Q: What does PBEsol give for orthorhombic CuHfTiBi3 (space group Pmm2)?
A: The energy of formation is -0.09 eV per atom.

Q: What does PBEsol give for PtLi (space group Pm-3m)?
A: The density of states within about 0.2 eV of the Fermi level is 0.350 states/eV per atom and the mean Fermi velocity is 9.902 10⁵ m/s.

Task: estimate the r2SCAN result for tetragonal In4AsPN2 (space group P-42m) (remark: doubtful: it includes the strain energy of another functional's geometry).
Answer: energy of formation -0.05 eV per atom

Q: What does PBEsol give for cubic ordered Al0.75Ga0.25P (space group P-43m)?
A: The hole mass (harmonic mean over directions) is 0.308 m_e.

Task: estimate the MACE-MPA-0 (machine-learned potential) result for hexagonal ScZn5 (space group P6/mmm).
Answer: shear modulus (Hill average) 52.61 GPa, Young's modulus (Hill average) 129.4 GPa, elastic constant C11 134.7 GPa, elastic constant C12 41.78 GPa, elastic constant C13 48.10 GPa and elastic constant C33 180.1 GPa

Q: What does PBE give for trigonal TiCuAl (space group P3m1) (remark: doubtful)?
A: The shear modulus (Hill average) is 40.59 GPa, the Young's modulus (Hill average) is 107.9 GPa, the elastic constant C11 is 156.4 GPa, the elastic constant C12 is 73.94 GPa, the Poisson's ratio (Hill average) is 0.330 and the longitudinal speed of sound in a polycrystal is 5.594 km/s.

Task: estimate the PBE+U result for orthorhombic NaV2O5 (space group Pmmn) (geometry optimized from Pmmn).
Answer: net moment 0.12 μB per atom

Q: What does PET-OMAD-S (machine-learned potential) give for cubic ZrCoBi (space group F-43m) (remark: without LO-TO splitting)?
A: The top optical phonon is 220 cm⁻¹.

Q: What does PBE give for monoclinic Ti2VMoN4 (space group Cm) ((010) biaxial strain, ε∥ = +3.6%, ε⊥ = 0)?
A: The mean distance to the nearest neighbour is 2.052 Å, the shortest distance from V to its first shell of neighbours is 2.024 Å and the longest distance from V to its first shell of neighbours is 2.359 Å.

Task: estimate the PBEsol result for a two-dimensional crystal of CoNbSe4.
Answer: mean distance to the nearest neighbour 2.439 Å, height between the outermost atoms 3.357 Å, lattice constant a 3.425 Å, lattice constant b 5.499 Å and mean distance from the Co site to its 6 nearest neighbours 2.420 Å

Q: What does PET-OMat-S (machine-learned potential) give for monoclinic Ru5Cu2Al3 (space group P2/m)?
A: The shear modulus (Hill average) is 82.17 GPa and the Young's modulus (Hill average) is 216.7 GPa.

Q: What does PBE give for tetragonal SrTiO3 (space group P4mm)?
A: The volume is 12.3 Å³ per atom.
In the lab, SrTiO3 (Pm-3m) shows a volume of 11.91 Å³/atom (diffraction).

Q: What does PBEsol give for monoclinic ordered InSe0.25S0.75 (space group Pm)?
A: The computed band gap is 0.66 eV.

Task: estimate the PBE result for a two-dimensional crystal of SnBiInTe4.
Answer: lattice constant a 4.401 Å, mean distance to the nearest neighbour 3.062 Å, height between the outermost atoms 10.97 Å, shortest distance from In to its first shell of neighbours 2.917 Å and longest distance from In to its first shell of neighbours 3.225 Å

Q: What does r2SCAN give for rhombohedral LiSbS3 (space group R3c)?
A: The hole mass (harmonic mean over directions) is 0.807 m_e.

Q: What does rVV10 give for monoclinic Ge4NF4Cl (space group Cm)?
A: The lowest optical phonon at the zone centre (negative if imaginary) is 11.15 cm⁻¹.

Task: estimate the PET-MAD-S 1.6 (machine-learned potential) result for hexagonal SiSbAsO7 (space group P63) ((11-20) biaxial strain, ε∥ = +2.4%, ε⊥ = 0).
Answer: energy relative to the unstrained cell 8.894 meV/atom and mean in-plane stress, positive in tension 4.205 GPa

Q: What does PBE give for hexagonal PdIn (space group P-6m2)?
A: The density of states within about 0.2 eV of the Fermi level is 0.467 states/eV per atom and the mean Fermi velocity is 7.312 10⁵ m/s.

Task: estimate the PBEsol result for zinc-blende AlP (space group F-43m) (under biaxial strain of +0.8% in the (111) plane).
Answer: hole mass (harmonic mean over directions) 0.341 m_e, energy relative to the unstrained cell 1.504 meV/atom and mean in-plane stress, positive in tension 1.457 GPa

Task: estimate the WC+SOC result for LiAuCl2 (space group P3m1).
Answer: computed smallest direct gap 0.954 eV

Q: What does SevenNet-l3i5 (machine-learned potential) give for InAlPSb (space group R3m) (-2% biaxial strain in the (0001) plane)?
A: The volume is 27.7 Å³ per atom.

Q: What does PBEsol give for monoclinic In3PAsSb (space group Cm) (under biaxial strain of +1.2% in the (100) plane)?
A: The volume is 29.4 Å³ per atom.

Q: What does PBE give for hexagonal InCuSn2 (space group P-6m2)?
A: The density is 7.074 g/cm³, the mean distance to the nearest neighbour is 2.783 Å, the lattice constant a is 4.350 Å, the lattice constant c is 11.91 Å and the mean distance from the In site to its 8 nearest neighbours is 3.130 Å.

Task: estimate the r2SCAN+SOC result for double perovskite Ba2CaTeO6 (at 12 GPa).
Answer: mean electron mass 0.52 electron masses